Within PBE+D3(BJ), the S_{i}^{×} defect in WMo3S8 (space group No. 25) (24-atom simulation cell, with respect to the elemental phases) is found to have an E_f of 2.83 eV. the (001) YIn2N3 surface (space group No. 71) (10.0 Å thin film) was studied in PBE, where its WF equals 4.88 eV. Within MACE-MPA-0+D3(BJ) (machine-learned potential), Cd2P3I (space group No. 15) is found to have a volume per atom of 23.6 Å³ per atom. When Cd2P3I (Cc) is measured, the volume is 23.74 Å³/atom (diffraction). Li4Sn3GeN4O4 (space group No. 1) was studied in MACE-MPA-0 (machine-learned potential), where its transverse wave speed cT in a polycrystalline solid equals 2.968 km/s and its Debye temperature from elastic wave velocities equals 417.1 K. Within r2SCAN, the Nb_{In}^{×} defect in Nb6AlIn (space group No. 200) (calculated in a cell of 32 atoms) is found to have an electronic DOS in a window of about ±0.4 eV centered on the Fermi energy of 1.133 states/eV per atom. A sheet of AlCl3 (space group C2/m) (1 layer) was studied in PBE+D3(BJ) (remark: doubtful), where its mh* (harmonic average over directions) equals 1.973 m₀. Within r2SCAN, SrAuSi3 (space group No. 107) is found to have an electronic DOS in a window of about ±0.2 eV centered on the Fermi energy of 0.228 states/eV per atom. Within LDA, Cd4S2TeSe (space group Pm) (remark: doubtful: the gap is so narrow that the bands may be inverted) is found to have an effective mass of electrons of 0.05 m₀. Zn5CdW2N8 (space group No. 1) was studied in PBEsol, where its mh* (harmonic average over directions) equals 1.384 m₀ and its alloy formation enthalpy from the Pmn21 parent compounds Zn3WN4 and Cd3WN4 equals 10.45 meV atom⁻¹. Pt3TeSe5 (space group No. 157) was studied in r2SCAN, where its electronic DOS in a window of about ±0.4 eV centered on the Fermi energy equals 0.263 states/eV per atom. the (010) RhMnS4 surface (space group No. 14) (8.2 Å thin film) was studied in vdW-DF-C09 (remark: doubtful), where its calculated energy band gap equals 0.00 eV. Within PBE, the (110) germanium-I surface (6.1 Å slab, dangling bonds saturated with H) is found to have an electron affinity χ of 3.56 eV.